crystal	symmetry	system	theory	calculated band gap [eV]	measured
Cu2Ga3Al3	P-4m2	at 5 GPa	PBE	0.00	-
tetragonal PbAl2SnO6	I-42m	-	HSE06@PBE	1.39	-
KCoO2	I-4	+0.75% biaxial strain in the (001) plane	PBE	0.00	-
hexagonal WSSe	P-6m2	-	GW (G0W0 from PBE)	0.99	WSSe (P3m1): optical gap 1.9 eV (film, 1 layer, 0 K, photoluminescence)
PbSnSTe	R3m	-	revPBE	0.30	-
triclinic H2PbAlO2F3	P-1	(001) in-plane biaxial strain of +1.2%	PBE	4.53	-
CrMoN2	P-3m1	-	r2SCAN	0.00	-
orthorhombic Cr2ZrTiN4	Pmm2	under uniaxial strain of +1.5% in the [010] direction	PBEsol	0.00	-